Simulation summary

At the r²SCAN level, lithium fluoride (Fm3̄m) shows a modulus of elasticity in shear of 58 GPa and a Young's modulus of 139 GPa. In experiments on it, the shear modulus is 49.1 GPa (298 K, ultrasonic pulse superposition) and the Young's modulus is 91 GPa.
According to r²SCAN, Cs₄HgGa₁₂Sb₆P₄ (R3̄) has a total magnetic moment per atom of 0.00 Bohr magnetons per atom.
At the r2SCAN+U level, AlIr₅V₆O₂₄ (Cmm2) shows a K0 of 262 GPa.
According to r2SCAN+U, CaMn₄O₅ (I4/m) has a site magnetic moment (max.) of 4.20 Bohr magnetons, a Js of 0.00 T and an energy advantage of parallel spin alignment over the best alternative arrangement of -50 meV per magnetic atom.
According to HSE, ZnCoS2 (R3m) has a calculated minimum vertical gap between the valence and conduction bands of 2.94 eV.
According to TASK, chalcopyrite CuBSe2 (I-42d) has a calculated difference between the minimum direct gap and the fundamental gap with the TASK functional of 0.00 eV.
According to r²SCAN, NaAl₄W₃Re₄O₂₇ (Pmc2₁) has a ΔHf of -2.31 eV/atom.
According to r2SCAN+rVV10, ordered CdSb₀.₅As₀.₅ (P2₁/c) has a largest eigenvalue of κ_lat (r2SCAN, phonon BTE, T = 300 K) of 0.65 W m-1 K-1.
According to r2SCAN+U, Cu₂Pt₂O₃ (I4₁/amd) has a K0 of 159 GPa.
According to r²SCAN, Al2Ta6O11 (P-3m1) has a ΔHf of -2.73 eV/atom.
At the r²SCAN level, the (10-10) surface of hexagonal YAlO3 (P63/mmc) shows an IP of 5.50 eV.
At the Eliashberg theory (on r2SCAN's linear response, with PBEsol's spin-orbit correction) level, Ta2Nb4InSb (Pmmm) (spin-orbit: if heavy) shows an intrinsic coherence length ξ0 of 7 nm, a r2SCAN pairing gap variation over the Fermi surface, with spin-orbit correction if any of 44 % and a λ⟨ω²⟩ (r2SCAN, with any SOC correction) of 349 meV².
According to HSE06 with spin-orbit coupling where it matters, Tl4CaO3 (R-3m) (carriers: both) has an electron effective mass of 0.30 m_e.
At the r2SCAN+rVV10 level, PbHfCl₆ (P4₂/m) shows a mass density of 4.43 g/cm3, an energy relative to the most stable decomposition products of -10 meV atom⁻¹ and a cohesive energy of 4.11 eV/atom.
At the r²SCAN level, Na₂TaWO₆ (R32) shows a total magnetic moment per atom of 0.00 Bohr magnetons per atom.
At the HSE level, KBaBiUO7 (Ama2) shows a volume of 15.8 Å³/atom.
According to r2SCAN+rVV10, Li₂MgSe₂ (P4₂/nmc) has a total magnetic moment per atom of 0.00 Bohr magnetons per atom.
At the r²SCAN level, ScAl₂₀N₁₉ (P3m1) shows a volume of 11.0 Å³/atom.
According to DD-r2SCANH with spin-orbit coupling, KCuS (Pnma) has a calculated bandgap energy of 3.88 eV.
According to Boltzmann transport at a constant relaxation time (r2SCAN's bands fitted to HSE06's, with spin-orbit coupling), KCuCl₄ (I4/mcm) (temperature: 300, bands: hse06, doping: 19) has a Seebeck coefficient at 300 K and a hole concentration of 10¹⁹ cm⁻³ in the constant relaxation time approximation of 532 μV K⁻¹, a transport effective mass at a hole density of 10¹⁹ cm⁻³ and 300 K of 4.81 m_e, a Nv*K* for 10¹⁹ holes/cm³ at T = 300 K of 1.5, a maximum p-type power factor at 300 K (τ = 10 fs) of 11.6 μW/(cm K²), a best-axis power factor S²σ at optimal hole doping at 300 K for a relaxation time of 10 fs of 12.3 μW/(cm K²) and a ratio of the maximum p-type power factor along the best axis to the worst-axis power factor at the same carrier concentration and 300 K of 1.1.
According to r2SCAN, of the electrons alone, at long wavelengths, alpha-Al2O3 (R-3c) has a birefringence Δn of 0.009 and a refractive index of 1.749. Experimentally, it has a size of the birefringence of 0.0081 (sapphire, single crystal, at 600 nm) and a refractive index of 1.76 (sapphire, birefringent).
According to Boltzmann equation in r2SCAN, α-niobium dioxide has a relative coherence contribution to the lattice thermal conductivity at 300 K (BTE, r2SCAN) of 18.31 % and a mean ratio of phonon line width to phonon frequency at 300 K (DFT-BTE, r2SCAN) of 2.36 %.
According to r2SCAN+U+rVV10, Cu₂BeO₃ (Pmmn) has a site magnetic moment (max.) of 0.62 Bohr magnetons, a Js of 0.00 T and an energy advantage of parallel spin alignment over the best alternative arrangement of -9 meV per magnetic atom.
At the r²SCAN level, SiO2 (Cc) shows a K0 of 21 GPa. In experiments on SiO2 (amorphous, fused silica), the bulk modulus is 37 GPa (298 K, adiabatic).
According to r2SCAN+rVV10, HgZnBe₂Te₄ (Pmm2) has a mass density of 6.17 g/cm3, an energy relative to the most stable decomposition products of 40 meV atom⁻¹ and a cohesive energy of 2.87 eV/atom.
According to r2SCAN+rVV10, K₂Zn₃Te₄ (Ibam) has a volume of 30.9 Å³/atom.
According to r²SCAN, Ca5Tm10H4O10F16 (P-3m1) has a ΔHf of -3.79 eV/atom.
At the r2SCAN+rVV10 with independent particles and HSE06's gap, where absorption reaches 1 per μm level, titanium(IV) pyrophosphate (Pc) (gap: HSE06, wavelength: 589, thickness: 500) shows an absorption onset (α = 1 μm⁻¹) of 5.60 eV.
According to HSE, Cs₄VSe₄ (P4̄2₁c) has a calculated bandgap energy of 1.76 eV.
At the G0W0 from r2SCAN (with r2SCAN's spin-orbit coupling added) level, HgZnTe2 (I-42d) shows a calculated spin-orbit-corrected G0W0 minimum direct gap of 0.86 eV and a calculated G0W0+SOC direct–fundamental gap difference of 0.00 eV.
According to r2SCAN+rVV10, SrGeSF (R-3m) has a modulus of elasticity in shear of 28 GPa and a Young's modulus of 73 GPa.
According to HSEsol, Re₃Si₄Te₃ (Im3̄m) has a calculated minimum vertical gap between the valence and conduction bands of 1.20 eV, a calculated band gap with SOC of 0.93 eV and a mass density of 9.97 g/cm3.